HSE06 predicts that ZnMoO4 in P2/c (-4.5% biaxial strain in the (100) plane) (remark: without LO-TO splitting) has a maximum zone-center phonon frequency (no LO-TO splitting) of 927 cm^-1. Experimentally, unstrained ZnMoO4 (P2/c) has a highest zone-centre phonon of 878 cm⁻¹ (powder, FT-Raman).

r2SCAN gives AsGa$_3$InN$_3$ in P3m1, No. 156 a mass per unit volume of 6.129 g/cm³, a mean distance to the closest neighbouring atom of 2.043 Å, a cell parameter a of 3.459 Å, a unit-cell parameter c of 11.53 Å and an average nearest-neighbor distance at the 4-coordinate N site of 2.074 Å.

HSE06+D3 gives GeO$_8$Se$_2$ in C2/m, No. 12 (remark: doubtful: it relaxed to a cell whose proportions differ from the given one's by over 8%) a volume of 14.8 Å^3/atom.

PBEsol gives Sn2SeS3 in R-3m a formation enthalpy of -0.42 eV/atom.

DD-RSH-CAM predicts that AlSb in F-43m (-3.6% biaxial strain in the (001) plane) has a calculated lowest direct band-gap energy E$_{dir}$ of 2.177 eV. When unstrained AlSb (zincblende, F-43m) is measured, the smallest direct gap is 2.3 eV (295 K, critical point E0, electroreflectance).

MACE-MPA-0 (machine-learned potential) gives AuC$_2$Y in Amm2, No. 38 a K$_0$ of 109 GPa.

SCAN+rVV10 predicts that aluminium orthovanadate in F$\bar{4}$3m, No. 216 (at 3 GPa) has a volume of 20.3 Å^3/atom.

PET-OMat-S (machine-learned potential) predicts that C$_4$Ti$_3$Zr in Pmmm, No. 47 has a formation enthalpy of -0.82 eV/atom.

PET-MAD-S 1.6 (machine-learned potential) predicts that LiSrRhF6 in P312 has a volume of 13.8 Å^3/atom.

r2SCAN predicts that Cu$_2$HfNbSi$_4$ in P4mm, No. 99 has an electronic DOS in a window of about ±0.2 eV centered on the Fermi energy of 0.179 states/eV per atom.

HSE06 gives thortveitite-type scandium pyrosilicate (+2.4% biaxial strain in the (001) plane) a calculated lowest direct band-gap energy E$_{dir}$ of 6.526 eV.

r2SCAN+D3(BJ)-ATM gives cadmium metaborate in Cccm, No. 66 (+1.6% uniaxial strain along [100]) a strain energy per atom of 3.483 meV/atom and a uniaxial stress (tension positive) of 7.500 GPa.

r2SCAN gives Ge$_4$SeTe$_3$ in Cmmm, No. 65 (remark: without LO-TO splitting) a maximum zone-center phonon frequency (no LO-TO splitting) of 176 cm^-1.

MACE-MPA-0 (machine-learned potential) gives CdIn2PbO6 in R3 a volume of 13.8 Å^3/atom.

GFN1-xTB (tight binding) predicts that CGe$_3$ in R$\bar{3}$m, No. 166 (+2.4% biaxial strain in the (0001) plane) has a lowest zone-center optical phonon frequency (negative if imaginary) of 46.98 cm^-1.

PET-OMat-S (machine-learned potential) gives N$_6$NbTi$_2$V$_3$ in R3, No. 146 a volume of 9.6 Å^3/atom.

r2SCAN gives Rb5KSOTe in P4mm a formation enthalpy of -1.10 eV/atom.

HSE06 predicts that PtRu in P$\bar{3}$m1, No. 164 (on the lattice of RuNi) has an electronic DOS in a window of about ±0.2 eV centered on the Fermi energy of 0.803 states/eV per atom and a mean carrier speed at the Fermi energy of 5.040 10⁵ m/s.

SevenNet-0 (machine-learned potential) gives Ca$_5$N$_8$Ru$_2$Sr$_3$ in P1, No. 1 a Debye temperature from elastic constants of 264.6 K.

HSE06 gives CoFe$_2$ in P$\bar{3}$m1, No. 164 (+1.5% biaxial strain in the (0001) plane) a volume of 12.1 Å^3/atom.

PBE0+SOC predicts that Ba$_4$ISbTe$_2$ in I4/mmm, No. 139 has a calculated lowest direct band-gap energy E$_{dir}$ of 1.721 eV.

r2SCAN+D3(BJ) predicts that AgRh$_3$ in Cmmm, No. 65 (on the lattice of Pd3Ag) has an electronic DOS in a window of about ±0.2 eV centered on the Fermi energy of 1.718 states/eV per atom and a mean carrier speed at the Fermi energy of 3.065 10⁵ m/s.

HSE06 gives NbW$_3$ in Ama2, No. 40 (remark: doubtful) an electronic DOS in a window of about ±0.2 eV centered on the Fermi energy of 0.575 states/eV per atom.

r2SCAN+D3(BJ) gives N$_6$Zn in P2$_1$/c, No. 14 (+0.5% biaxial strain in the (100) plane) a cell parameter a of 3.436 Å, a cell parameter along the b axis of 16.19 Å, a unit-cell parameter c of 7.346 Å, a mass per unit volume of 2.615 g/cm³, a mean distance to the closest neighbouring atom of 1.278 Å and a shortest center-to-vertex distance in the Zn coordination polyhedron of 1.976 Å. Experiment gives N6Zn (P21/c) a = 3.459, b = 16.261 Å (experimental cell quoted from ICSD 430428, on the paper's own axes).

HSE06 gives MnCuZn6 in P4/mmm (+1% biaxial strain in the (001) plane) (remark: doubtful) a strain energy per atom of 0.896 meV/atom.

PBEsol gives Se$_4$TeTi in C2/m, No. 12 a calculated E$_g$ of 0.00 eV.

PBEsol gives Al$_3$Au$_2$Sr in P6/mmm, No. 191 (remark: without LO-TO splitting) a maximum zone-center phonon frequency (no LO-TO splitting) of 353 cm^-1.

optPBE-vdW predicts that Cu2TeBr6 in R-3 (-1.2% uniaxial strain along [1-100]) has a volume of 29.8 Å^3/atom.

PET-OMat-S (machine-learned potential) predicts that MoO$_6$TiV$_2$ in R3, No. 146 (+1.2% biaxial strain in the (11-20) plane) (remark: without LO-TO splitting) has a maximum zone-center phonon frequency (no LO-TO splitting) of 622 cm^-1.

PET-OMAD-S (machine-learned potential) gives Cd$_4$S$_3$Te in P3m1, No. 156 a K$_0$ of 53 GPa.

r2SCAN+D4 gives InLiMg$_2$S$_4$ in I$\bar{4}$2m, No. 121 a static dielectric constant κ of 6.8.

LDA predicts that Cu$_2$MgO$_5$Zn$_2$ in R3m, No. 160 (remark: doubtful: it includes the strain energy of another functional's geometry) has a formation enthalpy of -1.39 eV/atom.